{"compound": "Sr2Pd2SbAs", "space_group": "C2/m", "method": "r2SCAN", "crystal density [g cm⁻³]": 6.330, "average nearest-neighbour interatomic distance [Å]": 2.770, "lattice parameter a [Å]": 19.81, "lattice constant b [Å]": 4.404, "c [Å]": 7.617, "β (conventional cell) [°]": 112.5}
{"compound": "Ga4Sb3As", "space_group": "R3m", "method": "r2SCAN", "crystal density [g cm⁻³]": 5.463, "average nearest-neighbour interatomic distance [Å]": 2.577, "lattice parameter a [Å]": 4.261, "c [Å]": 41.72, "average nearest-neighbor distance at the 4-coordinate Sb site [Å]": 2.632}
{"compound": "B5P2As2Sb", "space_group": "#160", "method": "r2SCAN", "crystal density [g cm⁻³]": 4.692, "average nearest-neighbour interatomic distance [Å]": 2.022, "lattice parameter a [Å]": 3.383, "c [Å]": 41.53, "average nearest-neighbor distance at the 4-coordinate B site [Å]": 2.075}
{"compound": "Cu4Pt5", "space_group": "#139", "method": "r2SCAN", "crystal density [g cm⁻³]": 16.46, "average nearest-neighbour interatomic distance [Å]": 2.663, "lattice parameter a [Å]": 8.113, "c [Å]": 3.768, "average nearest-neighbor distance at the 12-coordinate Pt site [Å]": 2.697}
{"compound": "Ag4SiGeS6", "space_group": "#8", "method": "r2SCAN", "crystal density [g cm⁻³]": 4.623, "average nearest-neighbour interatomic distance [Å]": 2.284, "lattice parameter a [Å]": 7.107, "lattice constant b [Å]": 11.62, "c [Å]": 7.110, "β (conventional cell) [°]": 117.5}
{"compound": "RuInAgH6", "space_group": "#149", "method": "PBEsol", "crystal density [g cm⁻³]": 6.200, "average nearest-neighbour interatomic distance [Å]": 1.787, "lattice parameter a [Å]": 4.665, "c [Å]": 4.687, "average nearest-neighbor distance at the 6-coordinate Ag site [Å]": 1.981}
{"compound": "Ba2AlTaO6 (barium aluminum tantalate)", "space_group": "#225", "system": "+1.5% uniaxial strain along [001]", "method": "r2SCAN", "crystal density [g cm⁻³]": 7.535, "average nearest-neighbour interatomic distance [Å]": 2.145, "minimum first-shell distance around Ta [Å]": 2.012, "longest Ta–neighbour distance in the first coordination sphere [Å]": 2.022, "average transverse strain [%]": -0.471}
{"compound": "GaZnCoAg", "space_group": "#216", "method": "r2SCAN", "crystal density [g cm⁻³]": 8.910, "average nearest-neighbour interatomic distance [Å]": 2.634, "lattice parameter a [Å]": 6.083, "average nearest-neighbor distance at the 8-coordinate Ag site [Å]": 2.634}
{"compound": "AgAuRb2S2", "space_group": "#12", "method": "r2SCAN", "crystal density [g cm⁻³]": 4.435, "average nearest-neighbour interatomic distance [Å]": 2.664, "lattice parameter a [Å]": 14.98, "lattice constant b [Å]": 4.896, "c [Å]": 5.511, "β (conventional cell) [°]": 90.01}
{"compound": "HfCuAl5", "space_group": "P4/mmm", "method": "r2SCAN", "crystal density [g cm⁻³]": 5.454, "average nearest-neighbour interatomic distance [Å]": 2.593, "lattice parameter a [Å]": 4.093, "c [Å]": 6.850, "average nearest-neighbor distance at the 8-coordinate Cu site [Å]": 2.477}
{"compound": "anti-Ruddlesden-Popper Ca4Sb2O", "space_group": "#139", "observed": "a = 4.677, c = 16.342 Å (diffraction)", "method": "HSE06", "crystal density [g cm⁻³]": 3.890, "average nearest-neighbour interatomic distance [Å]": 2.687, "lattice parameter a [Å]": 4.686, "c [Å]": 16.32, "average nearest-neighbor distance at the 9-coordinate Sb site [Å]": 3.290}
{"compound": "Hg3PbS3Te", "space_group": "Pmn21", "method": "r2SCAN", "crystal density [g cm⁻³]": 7.530, "average nearest-neighbour interatomic distance [Å]": 2.555, "lattice parameter a [Å]": 8.703, "lattice constant b [Å]": 7.533, "c [Å]": 6.949, "average nearest-neighbor distance at the 4-coordinate Pb site [Å]": 2.924}
{"compound": "InTiHf3", "space_group": "#44", "method": "r2SCAN", "crystal density [g cm⁻³]": 10.98, "average nearest-neighbour interatomic distance [Å]": 2.996, "average distance between Ti and its 12 nearest neighbours [Å]": 3.077, "average distance between Hf and its 12 nearest neighbours [Å]": 3.110}
{"compound": "Sr2Pt2GaGe", "space_group": "P4mm", "method": "PBEsol", "crystal density [g cm⁻³]": 8.371, "average nearest-neighbour interatomic distance [Å]": 2.767, "lattice parameter a [Å]": 4.436, "c [Å]": 7.135, "average nearest-neighbor distance at the 4-coordinate Pt site [Å]": 2.566}
{"compound": "YScZnIn", "space_group": "F-43m", "method": "r2SCAN", "crystal density [g cm⁻³]": 5.764, "average nearest-neighbour interatomic distance [Å]": 3.086, "lattice parameter a [Å]": 7.126, "average nearest-neighbor distance at the 8-coordinate Zn site [Å]": 3.086}
{"compound": "InCuSiS4", "space_group": "#82", "method": "r2SCAN", "crystal density [g cm⁻³]": 3.642, "average nearest-neighbour interatomic distance [Å]": 2.209, "lattice parameter a [Å]": 5.596, "c [Å]": 9.745, "average nearest-neighbor distance at the 3-coordinate S site [Å]": 2.308}
{"compound": "GeGaAsTe", "space_group": "#156", "method": "r²SCAN+D3(BJ)", "crystal density [g cm⁻³]": 5.348, "average nearest-neighbour interatomic distance [Å]": 2.492, "lattice parameter a [Å]": 3.931, "c [Å]": 8.002, "average nearest-neighbor distance at the 3-coordinate Te site [Å]": 2.617}
{"compound": "Au2S (aurous sulfide)", "space_group": "#11", "observed": "Au2S (cubic, Pn-3m): density = 11 g/cm³ (298 K)", "method": "PBEsol", "crystal density [g cm⁻³]": 11.46, "average nearest-neighbour interatomic distance [Å]": 2.355, "lattice parameter a [Å]": 4.348, "lattice constant b [Å]": 7.306, "c [Å]": 4.366, "β (conventional cell) [°]": 117.1}
{"compound": "ZnAs2 (zinc diarsenide)", "space_group": "#164", "observed": "ZnAs2 (P21/c): density = 5.08 g/cm³", "method": "PBEsol", "crystal density [g cm⁻³]": 6.475, "average nearest-neighbour interatomic distance [Å]": 2.629, "lattice parameter a [Å]": 3.637, "c [Å]": 4.819, "average nearest-neighbor distance at the 6-coordinate Zn site [Å]": 2.658}
{"compound": "Ga4InP5", "space_group": "#44", "method": "r2SCAN", "crystal density [g cm⁻³]": 4.284, "average nearest-neighbour interatomic distance [Å]": 2.376, "lattice parameter a [Å]": 3.911, "lattice constant b [Å]": 19.61, "c [Å]": 5.545, "average nearest-neighbor distance at the 4-coordinate P site [Å]": 2.401}
{"compound": "Ca2Rh3Cu", "space_group": "R-3m", "method": "r2SCAN", "crystal density [g cm⁻³]": 7.267, "average nearest-neighbour interatomic distance [Å]": 2.749, "lattice parameter a [Å]": 5.334, "c [Å]": 12.59, "average nearest-neighbor distance at the 6-coordinate Cu site [Å]": 2.602}
{"compound": "Ru3Nb", "space_group": "#25", "method": "r2SCAN", "crystal density [g cm⁻³]": 11.32, "average nearest-neighbour interatomic distance [Å]": 2.683, "lattice parameter a [Å]": 2.834, "lattice constant b [Å]": 4.368, "c [Å]": 4.695, "average nearest-neighbor distance at the 12-coordinate Nb site [Å]": 2.745}
{"compound": "SnBa4GeSeS7", "space_group": "#1", "method": "r2SCAN", "crystal density [g cm⁻³]": 4.188, "average nearest-neighbour interatomic distance [Å]": 2.554, "lattice parameter a [Å]": 7.003, "lattice constant b [Å]": 7.009, "c [Å]": 8.911, "average distance between Sn and its 4 nearest neighbours [Å]": 2.380}
{"compound": "CdMgS2", "space_group": "#6", "method": "r2SCAN", "crystal density [g cm⁻³]": 3.232, "average nearest-neighbour interatomic distance [Å]": 2.467, "lattice parameter a [Å]": 6.884, "lattice constant b [Å]": 4.364, "c [Å]": 7.103, "β (conventional cell) [°]": 104.8}